Simulation summary

Formula	Space group	System	Functional	Remark	Result	observed
MgO3Zn2	I4/mmm	-1.5% uniaxial strain along [001]	hybrid DFT (HSE06)	-	computed band gap 3.43 eV	MgO3Zn2 (alloy, P63mc): band gap 3.99 eV (film, optical transmission)
B2 CoAl	Pm-3m	-	PW91	-	density of states within about 0.2 eV of the Fermi level 0.408 states/eV per atom; mean Fermi velocity 3.263 10⁵ m/s	-
zinc blende CdS	F-43m	+2.4% biaxial strain in the (001) plane, other dimensions held	PET-OMAD-S (machine-learned potential)	-	energy relative to the unstrained cell 10.71 meV/atom; mean in-plane stress, positive in tension 2.742 GPa	-
Cu3Ir	Pm-3m	-	DFT-PBEsol	-	density 13.12 g/cm³; mean distance to the nearest neighbour 2.578 Å; lattice constant a 3.646 Å; mean distance from Ir to its 12 nearest neighbours 2.578 Å; mean distance from Cu to its 12 nearest neighbours 2.578 Å	-
zircon (O4SiZr)	-	at 10 GPa	DFT-PBEsol	-	shear modulus (Hill average) 109.2 GPa; Young's modulus (Hill average) 288.6 GPa; elastic constant C11 492.2 GPa; elastic constant C12 102.8 GPa; elastic constant C13 181.7 GPa	O4SiZr (zircon, I41/amd) at ambient pressure: shear modulus 98.5 GPa (293 K, resonant ultrasound spectroscopy), Young's modulus 195 GPa (298 K), C11 424.3 GPa (single crystal, 298 K, nonmetamict), C12 70.3 GPa, C13 149.5 GPa (single crystal)
HfN3NbTi	I4mm	-	PET-MAD-S 1.6 (machine-learned potential)	-	elastic constant C44 87.19 GPa; Poisson's ratio (Hill average) 0.270; longitudinal speed of sound in a polycrystal 6.614 km/s; transverse speed of sound in a polycrystal 3.715 km/s; elastic Debye temperature 556.6 K	-
BeCd3Te4	P-43m	-	DFT-PBEsol	-	density 5.778 g/cm³; mean distance to the nearest neighbour 2.596 Å; lattice constant a 6.268 Å; mean distance from Cd to its 4 nearest neighbours 2.804 Å; mean distance from Be to its 4 nearest neighbours 2.471 Å	-
C3TaTi2	P-3m1	-	DFT-PBE	doubtful: it includes the strain energy of another functional's geometry	formation energy -0.88 eV/atom	-